Calculated properties

Compound & Space group & Case & Functional & Remark & Result & lab value \\
\hline
(110) Fe5Co3 surface & Im-3m & - & RPBE & - & surface energy 2.19 J m⁻² & - \\
Ca2Ta2O7 & Fd-3m & - & r2SCAN+rVV10 & - & magnetization M 0.00 μB per atom & - \\
Li2In2SiS6 & Cc & - & r2SCAN+rVV10 & - & depth of the hole polaron level 1.30 eV; self-trapped hole (STH) binding energy 0.265 eV & - \\
Y4HfN4 & I4/m & - & r2SCAN meta-GGA & - & shear elastic modulus 88 GPa; elastic modulus (E) 219 GPa & - \\
Ag2CdGeTe4 & I-4 & - & HSE06+D3 & - & magnetization M 0.00 μB per atom & - \\
Y6CoBi2 & Imm2 & - & r2SCAN+rVV10 & - & shear elastic modulus 35 GPa; elastic modulus (E) 87 GPa & - \\
Cu2CdSnSe3S & Cm & - & r2SCAN+rVV10 & - & shear elastic modulus 22 GPa; elastic modulus (E) 60 GPa & - \\
nordenskiöldine (CaSn(BO3)2) & - & face: (1 0 4) & a search for surface states (r2SCAN) & - & calculated surface bandgap Eg 3.40 eV & - \\
La7Ag8ScO16 & R-3m & - & B3LYP & - & ΔEf -2.45 eV/atom & - \\
HgSnAs2 & I-42d & (312) surface & r2SCAN+rVV10 & - & surface energy 0.64 J m⁻² & - \\
orthorhombic MnFeP & - & - & r2SCAN meta-GGA & - & maximum atomic magnetic moment μ_max 3.33 Bohr magnetons; magnetisation μ0M 1.34 T; absolute spin polarisation at the Fermi level 15 %; energy of the lowest non-ferromagnetic order relative to the ferromagnetic state 15 meV per magnetic atom & ordered moment 2.6 μB (for Mn) \\
AgCuAl2O4 & P-6m2 & - & r2SCAN meta-GGA & - & electron density-of-states effective mass 0.98 m₀; m*_DOS,h 12.67 m₀; minimum energy separation to the next conduction band for states near the CBM 1.83 eV; electron effective mass in the lightest direction 0.47 m₀; largest principal value of the conduction-band effective mass tensor 1.53 m₀; energy of the lowest opposite-spin conduction state above the conduction band minimum 0.00 eV & - \\
SrNiTeO6 & P312 & - & r2SCAN+U+rVV10 & - & D_calc 5.23 g/cc; energy relative to competing phases 12 meV atom⁻¹ & - \\
(100) CaCo2Ga3 surface & Cmcm & - & RPBE & relaxed again to a c axis 8% longer than its try's & Ead of N using RPBE -0.55 eV & - \\
FePt8Ga7Sn8 & F-43m & - & r2SCAN meta-GGA & - & ΔEf -0.50 eV/atom & - \\
La11Au12ZnBi16 & P1 & - & HSEsol & - & magnetization M 0.00 μB per atom & - \\